Calculated properties

At the HSE level, ordered In$_{0.75}$Al$_{0.125}$Ga$_{0.125}$Sb in Amm2 shows a computed minimum direct band gap of 0.511 eV. At the r²SCAN level, Cu1 Rh8 in I4/mmm shows a cell parameter a of 8.024 angstrom, a cell parameter along the c axis of 3.791 angstrom, a calculated density of 12.07 g/cm^3 and a mean nearest-neighbour distance of 2.664 angstrom. According to optB86b-vdW, C$_{12}$H$_{11}$Cl$_3$CoN$_6$ in P$\bar{1}$ has a magnetic moment per atom of 0.09 μB per atom. According to SevenNet-l3i5 (machine-learned potential), Ti4AuZn3 in P4/mmm has a bulk modulus of 124 GPa. According to PBE+U, Fe1 Ge2 O6 Pt1 in Cmmm has a max. atomic spin moment m$_s$ of 3.760 μB. According to r²SCAN, H1 In1 O3 S1 in P$\bar{1}$ has a calculated density of 4.279 g/cm^3, a mean nearest-neighbour distance of 1.639 angstrom, a cell parameter a of 3.775 angstrom, a lattice constant b of 6.435 angstrom, a cell parameter along the c axis of 6.447 angstrom and a mean distance between the sulfur site and the 3 closest atoms of 1.546 angstrom. At the GGA-PBEsol level, Cd1 Co1 Mn1 Si1 in P4mm (+2.4% biaxial strain in the (100) plane) shows a cell parameter along the c axis of 7.029 angstrom, a calculated density of 7.893 g/cm^3, a mean nearest-neighbour distance of 2.454 angstrom, a minimum first-shell distance around Co of 2.306 angstrom, a distance from Co to its farthest first-shell neighbor of 2.306 angstrom and a strain perpendicular to the (100) plane of -1.293 %. At the SG4 level, Br2 H1 Tl1 in I4/mcm shows a modulus of rigidity (Hill average) of 6.77 GPa, an E$_{VRH}$ of 17.77 GPa, a stiffness matrix element C11 of 28.11 GPa, a stiffness matrix element C12 of 16.59 GPa and a stiffness matrix element C13 of 11.52 GPa. According to r²SCAN, Al1 Cu1 Ti4 in P4/mmm (+1.5% biaxial strain in the (110) plane, other dimensions held) has a mean nearest-neighbour distance of 2.781 angstrom, a minimum first-shell distance around Al of 2.862 angstrom and a distance from Al to its farthest first-shell neighbor of 2.941 angstrom. At the GGA-PBEsol level, Li10SiP2Se12 in P42mc (-1% uniaxial strain along [100]) shows a CBM effective mass of 0.42 m_e. At the HSEsol level, tristrontium dibismuthide in P$\bar{3}$m1 shows a computed minimum direct band gap of 0.632 eV and a total-energy difference E − E_R$\bar{3}$ of 30.13 meV atom⁻¹. According to r²SCAN-L, Cu2 Mn1 Ni5 in I4/mmm (at 12 GPa) has a magnetic moment per atom of 0.72 μB per atom. At the GGA-PBEsol level, Rb2SrCdSb2 in P-4m2 shows a hole conductivity effective mass (directional harmonic mean) of 0.714 m_e. At the r²SCAN level, H6 Li3 Re1 in Fm$\bar{3}$m shows a magnetic moment per atom of 0.20 μB per atom. At the PBE+U level, As2 Eu2 Zn1 in P6$_3$mc shows a cell parameter a of 4.389 angstrom and a cell parameter along the c axis of 16.11 angstrom. According to r²SCAN+D3(BJ), Hf1 S6 Sn1 V1 in P312 (remark: doubtful) has a density of states within about 0.2 eV of the Fermi energy of 0.335 states/eV per atom. At the SOGGA level, S1 Se1 W1 in Cm shows a computed band-gap energy of 0.96 eV. As measured, S1 Se1 W1 (P3m1) has an optical gap of 1.9 eV (film, 1 layer, 0 K, photoluminescence). At the PET-OMat-S (machine-learned potential) level, ordered Ge$_3$Sn$_{0.5}$Si$_{1.5}$C$_3$ in Pm (+2% biaxial strain in the (001) plane, other dimensions held) shows a strain-induced change in total energy of 11.77 meV atom⁻¹ and an avg. in-plane stress (+ = tension) of 6.297 GPa. At the r²SCAN level, Cd4 S3 Te3 Zn2 in Cm (-1% biaxial strain in the (001) plane) shows a strain-induced change in total energy of 1.960 meV atom⁻¹ and an avg. in-plane stress (+ = tension) of -1.009 GPa. At the r²SCAN level, lead nickel tungstate in C2/m shows a max. atomic spin moment m$_s$ of 1.698 μB. According to HSE06+D3, C$_{26}$H$_{18}$Se$_2$ in P$\bar{1}$ has a computed band-gap energy of 2.70 eV. According to PET-OMat-S (machine-learned potential), Sn3Si3N8 in R3 has a stiffness matrix element C44 of 71.94 GPa, a VRH Poisson's ratio of 0.296, an empirically predicted hardness H$_V$ of 12.16 GPa, an aggregate compressional wave velocity V$_P$ of 7.279 km s⁻¹, a transverse sound velocity v$_t$ of the polycrystalline aggregate of 3.914 km s⁻¹ and a Debye temperature (elastic) of 561.2 K. At the r²SCAN level, Cl6 Fe1 In2 Pb1 in R$\bar{3}$ (-2.4% uniaxial strain along [11-20], other dimensions held) shows a magnetic moment per atom of 0.40 μB per atom. According to r²SCAN, ordered MnSi$_{0.5}$Ge$_{0.5}$ in P2$_1$ (-0.8% biaxial strain in the (001) plane) has a density of states within about 0.2 eV of the Fermi energy of 0.342 states/eV per atom, a degree of spin polarisation around E$_F$ of -34.35 % and a max. atomic spin moment m$_s$ of 2.405 μB.